Computed values

Calculations on a (11-20) slab of NbWCN (#156) (4.4 Å film) with r2SCAN meta-GGA yield an electron work function of 4.2 eV.

With DFT (PBE), we obtain for the (11-20) surface of AlB2-type ScB2 (P6/mmm) (10.9 Å film) an electron work function of 3.7 eV. In experiments on the (11-20) surface of ScB2 (P6/mmm), the work function is 5 eV (single crystal, (11-20) face, synchrotron X-ray photoemission).

With DFT (PBE), we obtain for the (110) surface of Ti2HfCN2 (I4/mmm) (4.4 Å film) an electron work function of 2.7 eV.

With DFT (PBEsol), we obtain for a sheet of SnMoS4 an electron work function of 6.0 eV.

With DFT (PBEsol), we obtain for a (110) slab of Heusler MnNi2Sb (#225) (8.4 Å film) an electron work function of 4.5 eV.

Calculations on a (100) slab of TaNbN (#129) (6.2 Å film) with DFT (PBEsol) yield an electron work function of 3.7 eV.

With DFT (PBEsol), we obtain for a (110) slab of Hf2CN (#123) (6.8 Å film) an electron work function of 2.9 eV.

With DFT (PBEsol), we obtain for a (010) slab of CoPdAs (#62) (7.4 Å film) an electron work function of 4.7 eV.

Calculations on a (001) slab of B1 yttrium arsenide (14.6 Å film) with DFT (PBE) yield an electron work function of 4.0 eV.

Calculations on a (111) slab of AuCu3-type ScIn3 (12.9 Å film) with DFT (PBEsol) yield an electron work function of 4.1 eV.

With DFT (PBE), we obtain for a (110) slab of fluorite-type cobalt disilicide (#225) (9.4 Å film) an electron work function of 4.9 eV. Experimentally, CoSi2 (Fm-3m) has a work function of 4.4 eV (approximate mid-value of reported values).

With r2SCAN+rVV10, we obtain for a (11-20) slab of Zr2InC MAX phase (6.7 Å film) an electron work function of 3.3 eV.